First-principles data

cubic WCoCu4 (F-43m, no. 216)
functional: DFT (PBEsol)
formation enthalpy: 0.30 eV atom⁻¹

orthorhombic ordered In0.5Ga0.5As (Pmm2, no. 25)
functional: PET-OMat-S (machine-learned potential)
formation enthalpy: 0.07 eV atom⁻¹

Cd4Hg4Se7Te (Pmm2)
functional: DFT-LDA
remark: doubtful: it includes the strain energy of another functional's geometry
formation enthalpy: -0.30 eV atom⁻¹

triclinic Mg2Zn3S2O3 (P1, no. 1)
functional: MACE-MPA-0 (machine-learned potential)
formation enthalpy: -1.58 eV atom⁻¹

FeIn2SnO6 (R3)
functional: r²SCAN+rVV10
remark: doubtful: it includes the strain energy of another functional's geometry
formation enthalpy: -1.74 eV atom⁻¹

trigonal HfTaSnTe6 (P3m1, no. 156)
functional: MS2
remark: doubtful: it includes the strain energy of another functional's geometry
formation enthalpy: -0.38 eV atom⁻¹

D03 Fe3Ga
functional: SevenNet-l3i5 (machine-learned potential)
formation enthalpy: -0.17 eV atom⁻¹

triclinic CaGe2O5 (P-1, no. 2)
functional: DFT-LDA
remark: doubtful: it includes the strain energy of another functional's geometry
formation enthalpy: -2.44 eV atom⁻¹

YPdGeSi (Cmcm)
functional: r2SCAN meta-GGA
formation enthalpy: -0.83 eV atom⁻¹

trigonal RuCoAg2Al6 (P3m1, no. 156)
functional: DFT (PBEsol)
formation enthalpy: -0.32 eV atom⁻¹

tetragonal MnGe4Te5 (I4, no. 79)
functional: DFT-LDA
remark: not the ground state; doubtful: it includes the strain energy of another functional's geometry
formation enthalpy: 0.00 eV atom⁻¹

trigonal TiW3S7Te (P3m1, no. 156)
functional: HSE06+D3(BJ)
formation enthalpy: -0.97 eV atom⁻¹

hexagonal La2GaAl2Pb (P-6m2, no. 187)
functional: HSE06 hybrid DFT
remark: doubtful: it includes the strain energy of another functional's geometry
formation enthalpy: -0.62 eV atom⁻¹

Nb3CrAl2C2 (P3m1)
functional: DFT-LDA
remark: doubtful: it includes the strain energy of another functional's geometry
formation enthalpy: -0.45 eV atom⁻¹

orthorhombic ordered TiS0.5Se1.5 (Pmm2, no. 25)
functional: r²SCAN+rVV10
remark: doubtful: it includes the strain energy of another functional's geometry
formation enthalpy: -1.22 eV atom⁻¹

ZnAu5P (P4/mmm)
functional: PET-OMat-S (machine-learned potential)
formation enthalpy: 0.01 eV atom⁻¹

orthorhombic CeFeSi2 (Cmcm, no. 63)
functional: DFT-LDA
formation enthalpy: -0.69 eV atom⁻¹

tetragonal ordered Ga0.2Al0.8N (I4/m, no. 87)
functional: PET-MAD-S 1.6 (machine-learned potential)
formation enthalpy: -1.23 eV atom⁻¹

Ti3Mo5 (Pbam)
functional: DFT (PBEsol)
formation enthalpy: -0.04 eV atom⁻¹

trigonal InGa2Al3N6 (P3m1, no. 156)
functional: PET-OMat-S (machine-learned potential)
formation enthalpy: -0.84 eV atom⁻¹

rhombohedral MgIn2HfO6 (R-3, no. 148)
functional: HSE06 hybrid DFT
formation enthalpy: -2.44 eV atom⁻¹

Cu2InBSe4 (Ama2)
functional: revTPSS
remark: doubtful: it includes the strain energy of another functional's geometry
formation enthalpy: -0.14 eV atom⁻¹

orthorhombic BaBiCuTe3 (Cmcm, no. 63)
functional: rSCAN
remark: doubtful: it includes the strain energy of another functional's geometry
formation enthalpy: -0.79 eV atom⁻¹

trigonal Sn4GePb3 (P3m1, no. 156)
functional: DFT (PBEsol)
formation enthalpy: 0.19 eV atom⁻¹

WFeRu6 (P4/mmm)
functional: r2SCAN meta-GGA
remark: not the ground state
formation enthalpy: 0.11 eV atom⁻¹

ZrMnPd6 (P4/mmm)
functional: MACE-MPA-0 (machine-learned potential)
formation enthalpy: -0.56 eV atom⁻¹

trigonal ordered GaP0.5As0.25Sb0.25 (P3m1, no. 156)
functional: DFT (PBEsol)
formation enthalpy: -0.25 eV atom⁻¹

trigonal CdZn2S3 (P3m1, no. 156)
functional: r2SCAN meta-GGA
formation enthalpy: -0.89 eV atom⁻¹

rhombohedral TaMoCo3Cu (R3m, no. 160)
functional: AM05
remark: doubtful: it includes the strain energy of another functional's geometry
formation enthalpy: 0.01 eV atom⁻¹

rhombohedral PdCu (R-3m, no. 166)
functional: mBEEF
remark: doubtful: it includes the strain energy of another functional's geometry
formation enthalpy: -0.10 eV atom⁻¹
observed: PdCu (Pm-3m): formation enthalpy = -25.3 kJ/mol

CuZnO2 (Pmmn)
functional: r2SCAN meta-GGA
remark: doubtful: it includes the strain energy of another functional's geometry
formation enthalpy: -1.03 eV atom⁻¹

trigonal Lu2S2Te (P-3m1, no. 164)
functional: HSE06 hybrid DFT
formation enthalpy: -1.96 eV atom⁻¹